Calculated properties

| Compound | Symmetry | Case | experiment | Method | Remark | Highest zone-center phonon frequency [cm⁻¹] |
|---|---|---|---|---|---|---|
| orthorhombic Ga2AlSb3 | #44 | - | - | PBE | without LO-TO splitting | 303 |
| tetragonal CaCdO2 | #123 | +3.6% biaxial strain parallel to (001) | - | PBE | without LO-TO splitting | 410 |
| trigonal Ga3AlN3P | #156 | - | - | PET-OMAD-S (machine-learned potential) | without LO-TO splitting | 649 |
| fluorite-type PtAl2 | #225 | - | - | PBEsol | without LO-TO splitting | 298 |
| hexagonal InGaSeTe | #187 | +1% biaxial strain parallel to (0001) | - | PET-OMat-S+D3(BJ) (machine-learned potential) | without LO-TO splitting | 266 |
| orthorhombic In4PAs3 | #35 | +2.4% biaxial strain parallel to (100) | - | GFN1-xTB (tight binding) | without LO-TO splitting | 316 |
| hexagonal-diamond Ge | - | -1.6% biaxial strain parallel to (10-10) | unstrained Ge (4-layer polytype, P63/mmc): highest zone-centre phonon = 299 cm⁻¹ (powder, Raman) | optB86b-vdW | doubtful: the k-mesh, or the interpolation on it, may be too coarse; without LO-TO splitting | 285 |
| hexagonal ScGaGe | #194 | - | - | PET-OMAD-S (machine-learned potential) | without LO-TO splitting | 246 |
| orthorhombic Ga3RuC4 | #71 | - | - | PBEsol | without LO-TO splitting | 1320 |
| tetragonal YScSn | #139 | - | - | PET-OMat-S (machine-learned potential) | without LO-TO splitting | 219 |
| CuAu-ordered InGaSb2 | - | [100]–[001] shear strain: +5.4% | - | r2SCAN | without LO-TO splitting | 209 |
| GaAlAsSb | P3m1 | - | - | PBE | without LO-TO splitting | 311 |
| orthorhombic Ag5PS4Cl2 | #38 | [001]–[100] shear strain: +2.25% | - | PBEsol | without LO-TO splitting | 500 |
| orthorhombic Al3PAs2 | #44 | uniaxial [010] strain of -0.5% | - | PBEsol | without LO-TO splitting | 419 |
| cubic WO3 | #221 | - | - | PBE | without LO-TO splitting | 569 |
| hexagonal InGaSSe | #187 | under 6 GPa pressure | - | PBE+D3(BJ) | without LO-TO splitting | 360 |